Calculated properties

crystal, space group, functional, remark, result, lab value
YBe₄Al₄P₈, "P3̄m1, trigonal", "PBEsol, quasi-harmonic to first order", -, "average linear thermal expansion coefficient at 300 K (PBEsol) 4.8 ppm/°C; average α_L (PBEsol, 300–1000 K) 6.4 ppm/°C; average Grüneisen parameter at 300 K (PBEsol) 0.65; (∂P/∂T)_V at 300 K from PBEsol 1.24 MPa/K", -
InSe, "I4̄2d, tetragonal", r2SCAN, -, net magnetization 0.00 μB/atom, -
Rh4GeP, P4/mmm, r2SCAN, -, hyperbolic window width ΔE 0.00 eV; C* value in CIELAB colour space 6; CIE 1976 lightness (L*) 76; colour coordinate a* -6; b* value 0.00; smallest principal plasma frequency ħω_p 6.85 eV, -
BaLaAlO4, I4mm, HSE06, -, calculated band gap E_g 4.19 eV, -
RuCuBe₂, "Fm3̄m, cubic", r2SCAN, -, average volume per atom 10.0 Å³ per atom, -
Li₂AgAl₅, "P4/mmm, tetragonal", r2SCAN, -, net magnetization 0.00 μB/atom, -
Pb6Sb6S17, P21212, HSE06, -, calculated smallest direct gap 1.58 eV, -
Hg2Ge2O5, C2/m, HSE06, without LO-TO splitting, ω_max(Γ) 912 cm⁻¹, -
Li2UO4, R-3m, r²SCAN+U, -, average volume per atom 11.3 Å³ per atom, Li2UO4 (Pnma): volume = 11.73 Å³/atom (diffraction)
Nb₈S, "Amm2, orthorhombic", r2SCAN, -, net magnetization 0.00 μB/atom, -
SrPd₉Bi₂P₃, "P6₃/mmc, hexagonal", r2SCAN, -, heat of formation -0.54 eV/atom, -
ordered Na₀.₅Li₀.₅MgAs, "P4/nmm, tetragonal", DD-r²SCANH with spin-orbit coupling, -, E_g^dir − E_g (DD-r2SCANH) 0.09 eV, -
MgCuIn, "P6̄2m, hexagonal", r2SCAN, -, "solar absorptance of a flat surface 24 %; plasmonic FOM (−Re ε/Im ε) at 250 nm 1.49; reflectivity R(λ = 250 nm) 66 %; T_vis (daylight, 10 nm thick film) 13 %; 250 nm reflectivity contrast between light polarizations 1 points; ratio of the two largest principal plasma energies (smaller/larger) 0.86", -
Li₂Ge₂O₅, "Ccc2, orthorhombic", DD-r²SCANH with spin-orbit coupling, -, calculated band gap E_g 7.51 eV, -
Mg₃ZrN₂, "P3̄m1, trigonal", r2SCAN, -, volumetric mass density 3.50 g/cm^3; decomposition energy (negative if stable) 48 meV/atom; cohesion energy 4.43 eV/atom; DOS(E_F) 0.21 per eV per atom, -
SrCd₃Ge, "I4mm, tetragonal", linear response in PBEsol, -, EPC constant λ 0.26, -